## wurtzite GaAs (space group P63mc)
DD-PBE0 results
calculated largest energy gap near the Fermi level: 1.071 eV
calculated ε(lowest unoccupied) − ε(highest occupied): 1.071 eV
measured: GaAs (zincblende, F-43m): band gap = 1.4 eV

## 4H-tin(IV) sulfide (space group P6₃mc), Lu-for-Sn substitution (Lu_{Sn}), site fraction 1/8
rev-vdW-DF2 results
calculated largest energy gap near the Fermi level: 0.398 eV
calculated ε(lowest unoccupied) − ε(highest occupied): 0.000 eV
measured: undoped SnS2 (4-layer polytype, P63mc): band gap = 2.22 eV (optical absorption)

## CaZnSbH (space group R3m), Sn-for-Sb substitution (Sn_{Sb}), site fraction 1/8
LC-ωPBE results
remark: doubtful: a missing or small moment may come from starting with too little spin, or none
calculated largest energy gap near the Fermi level: 1.274 eV
calculated ε(lowest unoccupied) − ε(highest occupied): 0.000 eV
cell spin magnetic moment: 0.000 μ_B
maximum spin magnetic moment on a single atom: 0.000 μ_B

## zirconium dioxide (space group Pca2₁)
r2SCAN+D3(BJ) results
calculated largest energy gap near the Fermi level: 4.420 eV
calculated ε(lowest unoccupied) − ε(highest occupied): 4.420 eV
measured: ZrO2 (phase not stated): band gap = 5.7 eV (approximate)

## Pb7S3Se3Te (space group Cm)
HSE12+SOC results
calculated largest energy gap near the Fermi level: 0.343 eV
calculated ε(lowest unoccupied) − ε(highest occupied): 0.343 eV

## NaBi₂TaO₆ (space group R3), W-for-Ta substitution (W_{Ta}), site fraction 1/4
AM05 results
calculated largest energy gap near the Fermi level: 2.810 eV
calculated ε(lowest unoccupied) − ε(highest occupied): 0.000 eV

## ordered WS₀.₂₅Te₁.₇₅ (space group Pm)
DFT-HSE06 results
calculated largest energy gap near the Fermi level: 1.037 eV
calculated ε(lowest unoccupied) − ε(highest occupied): 1.037 eV

## ordered ZnS₀.₅Se₀.₅ (space group Pmc2₁)
r2SCAN+D4 results
calculated largest energy gap near the Fermi level: 2.128 eV
calculated ε(lowest unoccupied) − ε(highest occupied): 2.128 eV

## digallium pentatelluride (space group I4/m), Ir-for-Ga substitution (Ir_{Ga}), site fraction 1/8
DFT-r2SCAN results
calculated largest energy gap near the Fermi level: 0.800 eV
calculated ε(lowest unoccupied) − ε(highest occupied): 0.800 eV
measured: Ga2Te5 (I4/m): smallest direct gap = 1.36 eV (film, optical absorption corrected for scattering)

## gadolinium pyrosilicate (space group C2/m)
BEEF-vdW results
calculated largest energy gap near the Fermi level: 3.483 eV
calculated ε(lowest unoccupied) − ε(highest occupied): 3.483 eV

## ZrGe₂Si₃N₈ (space group Cc), neutral Si-on-Ge antisite defect (Si_{Ge}) (site 1 of 2), 28-atom simulation cell
DD-r2SCANH results
calculated largest energy gap near the Fermi level: 5.165 eV
calculated ε(lowest unoccupied) − ε(highest occupied): 5.165 eV

## AgInSe₂O₈ (space group C2/m)
GW (G0W0 from r2SCAN) results
calculated largest energy gap near the Fermi level: 3.986 eV
calculated ε(lowest unoccupied) − ε(highest occupied): 3.986 eV

## TiSn₃S₆Se₂ (space group R3̄m), Cl-for-Se substitution (Cl_{Se}), site fraction 1/4
DFT-HSE06 results
calculated largest energy gap near the Fermi level: 1.096 eV
calculated ε(lowest unoccupied) − ε(highest occupied): 0.000 eV

## Cs₄HF₃ (space group Pm3̄m), Cl-for-F substitution (Cl_{F}), site fraction 1/12
r2SCAN+D4 results
calculated largest energy gap near the Fermi level: 3.214 eV
calculated ε(lowest unoccupied) − ε(highest occupied): 3.214 eV

## demicheleite-(Br) (bismuth sulfide bromide) (space group Pnma), Se-for-Br substitution (Se_{Br}), site fraction 1/8
PBE0@PBE results
remark: doubtful
calculated largest energy gap near the Fermi level: 1.634 eV
measured: undoped BiSBr (SbSI type, Pnma): band gap = 1.88 eV

## TiRuO₃ (space group R3̄), neutral O vacancy (V_{O}), 40-atom simulation cell
evGW@r2SCAN results
calculated largest energy gap near the Fermi level: 1.256 eV
calculated ε(lowest unoccupied) − ε(highest occupied): 1.256 eV

## InSiTe₃ (space group P3̄1m)
DFT-HSE06 results
calculated largest energy gap near the Fermi level: 0.960 eV
calculated ε(lowest unoccupied) − ε(highest occupied): 0.960 eV

## HfVF₆ (space group Fm3̄m)
DD-PBE0 results
calculated largest energy gap near the Fermi level: 5.828 eV
calculated ε(lowest unoccupied) − ε(highest occupied): 5.828 eV
maximum spin magnetic moment on a single atom: 2.732 μ_B

## Na2LaSbTe4 (space group P2/m)
RS-DDH results
calculated largest energy gap near the Fermi level: 1.326 eV
calculated ε(lowest unoccupied) − ε(highest occupied): 1.326 eV

## Sc₈Al₈SO₂₃ (space group P1)
RS-DDH results
calculated largest energy gap near the Fermi level: 6.335 eV
calculated ε(lowest unoccupied) − ε(highest occupied): 6.335 eV

## MgCu2SiSe3Te (space group Cm), Ge substituting for Si, 1 in 4
SOGGA results
calculated largest energy gap near the Fermi level: 0.448 eV
calculated ε(lowest unoccupied) − ε(highest occupied): 0.448 eV

## ordered In₀.₂₅Ga₀.₂₅Al₀.₅P (space group R3m), neutral P vacancy (V_{P}) (next to 1 Al and 3 In), 32-atom simulation cell
DFT-PBEsol results
remark: doubtful
calculated largest energy gap near the Fermi level: 0.380 eV

## CsC₂O₂ (space group C2/m), neutral O vacancy (V_{O}), 40-atom simulation cell
DFT-HSE06 results
remark: doubtful: it relaxed to a cell whose proportions differ from the given one's by over 8%
calculated largest energy gap near the Fermi level: 3.744 eV
calculated ε(lowest unoccupied) − ε(highest occupied): 3.744 eV

## silver sulfide iodide (space group R3), N-for-S substitution (N_{S}), site fraction 1/7
DFT-HSE06 results
calculated largest energy gap near the Fermi level: 1.134 eV
calculated ε(lowest unoccupied) − ε(highest occupied): 0.000 eV
measured: undoped Ag3SI (β, Pm-3m): optical gap = 1.11 eV (298 K, annealed, photoacoustic spectroscopy)

## MgHfTi₂O₇ (space group C2), neutral O vacancy (V_{O}) (site 3 of 4), 33-atom simulation cell
DFT-r2SCAN results
calculated largest energy gap near the Fermi level: 2.759 eV
calculated ε(lowest unoccupied) − ε(highest occupied): 1.529 eV

## Ge6STe5 (space group Pm)
DFT-r2SCAN results
calculated largest energy gap near the Fermi level: 0.255 eV
calculated ε(lowest unoccupied) − ε(highest occupied): 0.255 eV

## ordered Cd₀.₅Zn₀.₅S₀.₆₂₅Te₀.₃₇₅ (space group P3m1), Br-for-S substitution (Br_{S}) (site 5 of 5), site fraction 1/15
DFT-HSE06 results
calculated largest energy gap near the Fermi level: 0.268 eV
calculated ε(lowest unoccupied) − ε(highest occupied): 0.000 eV

## NaAuPbSe₂ (space group P1̄)
DFT-HSE06 results
calculated largest energy gap near the Fermi level: 1.426 eV
calculated ε(lowest unoccupied) − ε(highest occupied): 1.426 eV

## Cs₂MnF₂Cl₄ (space group I4/mmm)
DD-r2SCANH results
calculated largest energy gap near the Fermi level: 3.203 eV
calculated ε(lowest unoccupied) − ε(highest occupied): 3.203 eV
maximum spin magnetic moment on a single atom: 2.996 μ_B

## Cs₂InF₅ (space group P4/mmm)
r2SCAN+D4 results
calculated largest energy gap near the Fermi level: 5.937 eV
calculated ε(lowest unoccupied) − ε(highest occupied): 5.937 eV

## bismuth oxyselenide (space group I4/mmm)
SCAN results
calculated largest energy gap near the Fermi level: 0.677 eV
calculated ε(lowest unoccupied) − ε(highest occupied): 0.677 eV

## Li2MnTeO6 (space group C2), neutral O vacancy (site 3 of 3), 30-atom cell
DD-PBE0 results
calculated largest energy gap near the Fermi level: 2.525 eV
calculated ε(lowest unoccupied) − ε(highest occupied): 2.525 eV
cell spin magnetic moment: 9 μ_B
maximum spin magnetic moment on a single atom: 2.712 μ_B